formula	space group	case	method	remark	result	lab value
TaNaSO2	P4/mmm	+2% biaxial strain in the (110) plane, other dimensions held	HSE06@PBE	-	theoretical smallest direct gap 2.519 eV	-
AlB3N4	Imm2	at 6 GPa	HSE06@PBE	-	theoretical smallest direct gap 4.657 eV	-
Ga5InAs6	P3m1	-	PBEsol0	-	theoretical smallest direct gap 1.470 eV	-
GeSi5N8	Pm	+2% uniaxial strain along [010]	GFN1-xTB (tight binding)	-	theoretical smallest direct gap 4.107 eV	-
GaAlIn2O6	Cm	-	GGA-PBEsol	-	theoretical smallest direct gap 1.543 eV	-
PAsO4	Cmcm	-	WC	-	theoretical smallest direct gap 1.444 eV	-
CaSnCd2Se4	C2/m	at 12 GPa	GGA-PBE	-	theoretical smallest direct gap 0.741 eV	-
zinc-blende AlAs	F-43m	-3% biaxial strain in the (001) plane, other dimensions held	GGA-PBE	-	theoretical smallest direct gap 2.151 eV	unstrained AlAs (zincblende, F-43m): smallest direct gap 3.0 eV
Cd2SSe	I212121	-2% biaxial strain in the (001) plane	HSE06@PBE	doubtful: the k-mesh, or the interpolation on it, may be too coarse	theoretical smallest direct gap 1.596 eV	-
ZnLi2OSe	P4/mmm	+2.4% uniaxial strain along [100], other dimensions held	GGA-PBE	doubtful: the gap is so narrow that the bands may be crossed or inverted	theoretical smallest direct gap 0.305 eV	-
BaTeF6	Fdd2	+2% uniaxial strain along [010]	HSE06@PBE	-	theoretical smallest direct gap 7.185 eV	-
Pb3ZrSn2O9	Cmmm	on the lattice of Pb3ZrTi2O9	GGA-PBEsol	-	theoretical smallest direct gap 2.588 eV	-
GaAl2ScO6	R3	-	HSE	-	theoretical smallest direct gap 6.647 eV	-
scandium aluminate (ScAlO3)	R32	+1.5% biaxial strain in the (11-20) plane	GGA-PBEsol	-	theoretical smallest direct gap 4.452 eV	-
rutile (titania)	-	+1% biaxial strain in the (001) plane	PBE0	-	theoretical smallest direct gap 4.093 eV	unstrained TiO2 (rutile, P42/mnm): smallest direct gap 3.2 eV
Zr2CaSrO6	P4/mmm	on the lattice of SrCaTi2O6	PBEsol+U	-	theoretical smallest direct gap 3.360 eV	-
PbZrBa2O6	P4/mmm	-	HSE06@PBE	-	theoretical smallest direct gap 3.100 eV	-
silicon dioxide (SiO2)	P3121	+2.4% biaxial strain in the (0001) plane	HSE06+D4	-	theoretical smallest direct gap 8.009 eV	unstrained SiO2 (P42/mnm): optical gap 8.75 eV (single crystal, 290 K, optical absorption threshold)
PbTiO2S	P4/mmm	-	HSE	-	theoretical smallest direct gap 0.853 eV	-
HgCdS2	P3m1	+1% uniaxial strain along [0001]	GGA-PBEsol	-	theoretical smallest direct gap 0.147 eV	-
Al2PSb	P-4m2	-	r2SCAN+rVV10	-	theoretical smallest direct gap 0.893 eV	-
rutile-type ferrous fluoride	-	+2% uniaxial strain along [100], other dimensions held	r2SCAN0	-	theoretical smallest direct gap 4.840 eV; largest local magnetic moment (spin contribution) 3.763 Bohr magnetons	unstrained FeF2 (P42/mnm): ordered moment 4 μB (for Fe, 23 K)
HfSn2GeP4	Cm	-	HSE06@PBE	-	theoretical smallest direct gap 1.242 eV	-
BaGeBr4	P4/nmm	-	r2SCAN+rVV10	-	theoretical smallest direct gap 2.653 eV	-